[DFT (r2SCAN)] rhombohedral Fe6UO12(21-31) in R-3 (remark: perhaps lowered by a distortion): surface energy σ = 0.7 J/m2
[DFT (r2SCAN)] trigonal In2N in P3m1: V/N = 20 Å³/atom
[r2SCAN+rVV10] monoclinic HfNb2O7 in Cm: calculated direct gap Eg^dir = 3.06 eV
[DFT (r2SCAN)] tetragonal ZrTa2Zn in P4/mmm: formation energy = 0.0 eV/atom
[r2SCAN+U+rVV10] monoclinic iron(III) oxyhydroxide in Cm: E(trial's own order) − E(lowest order found, collinear or not) = 8.3 meV per magnetic atom, stabilisation energy of non-collinear magnetic order at fixed crystal structure = 6.6 meV per magnetic atom, relative spin angle θ for the closest neighbors that are not collinear = 153 deg, noncollinear stabilization energy relative to the most stable collinear configuration = 7.7 meV per magnetic atom, noncoplanar energy gain ΔE vs. the lowest collinear or coplanar spin arrangement = 0.0 meV per magnetic atom, stabilization energy of the lowest collinear or noncollinear state relative to the ferromagnet = 185 meV per magnetic atom
[DFT (r2SCAN)] rhombohedral TiMo6Se8 in R-3: modulus of rigidity = 33 GPa, E-modulus = 85 GPa
[r2SCAN+rVV10] Th2SbON in I-4m2, (103) surface (remark: may be polar): surface energy σ = 1.2 J/m2
[DFT (r2SCAN)] monoclinic Mo4Fe4GeSi3 in Pm: maximum local magnetic moment = 2.53 μB, spontaneous magnetization = 0.00 T, absolute spin polarisation at the Fermi level = 0.00 %, E(lowest non-FM order) − E(FM) = -36 meV per magnetic atom
[DFT (r2SCAN)] tetragonal La2ScAs in I4/mmm: maximum local magnetic moment = 0.49 μB, spontaneous magnetization = 0.15 T, absolute spin polarisation at the Fermi level = 23 %, E(lowest non-FM order) − E(FM) = 27.3 meV per magnetic atom
[DFT (r2SCAN)] hexagonal Nd3Co11B4 in P6/mmm: V/N = 12 Å³/atom [experimental value: volume = 12.37 Å³/atom (diffraction)]
[r2SCAN+rVV10] Ni2ZrCN4 in Pmm2: density = 3.89 g/cc, energy relative to the most stable decomposition products = 144 meV per atom, cohesive energy = 5.79 eV/atom, density of states at the Fermi level = 0.23 per eV per atom
[PBEsol+DMFT at 600 K with U = 6.4 eV and a fixed double counting, paramagnetic] CaFeNiP2 in I-4m2, u: 6.4, double counting: fixed, bands: pbesol, kelvin: 600: Eg (DMFT, paramagnetic) = 0.0 eV, DMFT mass enhancement 1/Z = 2.13, DMFT electronic specific heat coefficient per formula unit = 26.0 mJ/(mol K²), largest persistent on-site moment along one axis in the paramagnetic DMFT solution = 1.03 μB, maximum instantaneous local moment along a single axis (DMFT) = 1.90 μB